crystal  space group  case  theory  remark  result  experimental value
V3W5  Im-3m, #229  Zr_W defect (next to 8 W), 1 of 20 replaced  r²SCAN-L  doubtful: it includes the strain energy of another functional's geometry  substitution energy 1.54 eV  -
CuF6K2Na  Fm-3m, #225  -  PBEsol+DMFT  -  largest lasting moment of a d shell in the paramagnet 1.792 μB; largest instantaneous moment of a d shell 1.840 μB  -
Br4HgLi2  I-4, #82  -  HSE  -  shear modulus (Hill average) 5.36 GPa; Young's modulus (Hill average) 13.91 GPa; elastic constant C11 15.22 GPa; elastic constant C12 10.31 GPa; elastic constant C13 8.98 GPa; elastic constant C33 15.68 GPa  -
Hf2Pt2Se5Te3  Pm, #6  As_Se defect (site 3 of 5), 1 of 10 replaced  PET-OMat-S (machine-learned potential)  doubtful: it includes the strain energy of another functional's geometry  substitution energy 1.41 eV  -
CeCo2Ge2  I4/mmm, #139  (100) slab, d_slab = 8.0 Å  SevenNet-0 (machine-learned potential)  -  surface energy 1.08 J/m2  -
NiPd4  -  thin film exposing the (001) face, film thickness ~9 Å, {100}-oriented with respect to the parent cubic axes, Li in place of the outermost Pd  r²SCAN  -  density of states within about 0.2 eV of the Fermi level 0.631 states/eV per atom; spin polarisation near the Fermi level -46.16 %; largest spin moment on one atom 0.884 μB  -
S4SnY5  I4/m, #87  -  HSE12s  -  density of states within about 0.2 eV of the Fermi level 0.360 states/eV per atom  -
La3Rh9B2Ge  P-3m1  -  MACE-MPA-0 (machine-learned potential)  -  formation energy -0.67 eV/atom  -
Pt2Ru5  Immm, #71  (010) slab, d_slab = 7.6 Å  HSE  -  computed band gap 0.00 eV  -
Mg2Pd2Sc  P-3m1, #164  Cu_Mg defect, 1 of 12 replaced  r²SCAN  -  density of states within about 0.4 eV of the Fermi level 0.510 states/eV per atom  -
Si2Se  -  Bi substituting for Se in a sheet, 1 in 16  HSE  doubtful  electron affinity 4.48 eV  -
Fe6Si6Y  P6/mmm, #191  Ge_Si defect (site 2 of 3), 1 of 18 replaced  r²SCAN  -  lattice constant a 4.965 Å; lattice constant c 7.933 Å; mean distance from the doped site to its 6 nearest neighbours 2.464 Å; change in volume per atom 0.638 %  -
InN2Sc3  P63/mmc, #194  -  r²SCAN-L  doubtful  density of states within about 0.4 eV of the Fermi level 0.346 states/eV per atom  -
NbRh  P4/mmm, #123  Ti_Nb defect, 1 of 16 replaced  GGA-PBEsol  doubtful  substitution energy -0.49 eV  -
SnGeTe3  P-31m  -  BEEF-vdW  -  elastic constant C33 17.96 GPa; elastic constant C44 4.75 GPa; Poisson's ratio (Hill average) 0.310  -
AlFeMnMoV  R3m, #160  In_Al defect, 1 of 7 replaced  MACE-MPA-0 (machine-learned potential)  -  substitution energy 1.69 eV  -
wolframite-type NiMoO4  P2/c  Fe substituting for Mo, 1 in 4  HSE  not the ground state  computed widest gap near the Fermi level 0.353 eV; computed gap between filled and empty levels 0.283 eV; net spin moment of the cell 10 μB; largest spin moment on one atom 3.089 μB  undoped NiMoO4 (P2/c): band gap = 1.7 eV (polycrystal, 295 K, optical reflectance edge)
VOF  P41212  -  r²SCAN+D3(BJ)  -  magnetic moment 0.67 μB/atom  -
Ga3Ge2Mg3Pt  P-62m, #189  As_Ge defect, 16.7% As-doped  vdW-DF-C09  doubtful  density of states within about 0.4 eV of the Fermi level 0.199 states/eV per atom  -
NbSe2  P63/mmc, #194  Ge_Nb defect (site 1 of 2), 1 of 12 replaced  MACE-MPA-0 (machine-learned potential)  doubtful: it includes the strain energy of another functional's geometry  substitution energy 2.79 eV  -
Ta3Si  P1  -  r²SCAN  -  density of states within about 0.4 eV of the Fermi level 0.604 states/eV per atom  -
pyrite-type N2Si  -  Cu_Si defect, 1 of 8 replaced  LAK  -  net spin moment of the cell 1 μB; largest spin moment on one atom 0.496 μB  -
Ca2CrN3  P-1  (100) surface, 4.7 Å film  r²SCAN  -  electron affinity 1.81 eV  -
Bi2TeO5  Aem2  P substituting for Bi (3-fold site), 1 in 8  r²SCAN+D3(BJ)-ATM  -  computed widest gap near the Fermi level 1.755 eV; computed gap between filled and empty levels 1.755 eV  undoped Bi2TeO5 (Aem2): band gap = 3.21 eV
Fe3Ga  -  thin film exposing the (10-10) face, ca. 13 Å thick  HSEsol  -  computed band gap 0.00 eV  -
BaSrAu4  Immm  (100) surface, 7.1 Å film  GGA-PBEsol  -  density of states within about 0.2 eV of the Fermi level 0.280 states/eV per atom  -
N8ScZr6  Fm-3m, #225  -  HSE  doubtful  density of states within about 0.4 eV of the Fermi level 0.144 states/eV per atom  -
VWMoRu  F-43m  (110) surface, 10.8 Å film  GGA-PBEsol  -  surface energy 3.01 J/m2  -
Hf3Rh2Ta  P4/mmm, #123  (110) slab, d_slab = 4.6 Å  optB88-vdW  doubtful: it includes the strain energy of another functional's geometry  surface energy 1.99 J/m2  -
CoSnY  Pnma, #62  (100) slab, d_slab = 3.6 Å  PBEsol+DMFT  -  largest lasting moment of a d shell in the paramagnet 0.137 μB; largest instantaneous moment of a d shell 1.407 μB  -
Ag2AuPt  Pmm2, #25  -  HSE  -  density of states within about 0.4 eV of the Fermi level 0.264 states/eV per atom  -
Mg3RuPd2Sn3  P-62m  -  GGA-PBEsol  -  lowest optical phonon at the zone centre (negative if imaginary) 85.94 cm⁻¹  -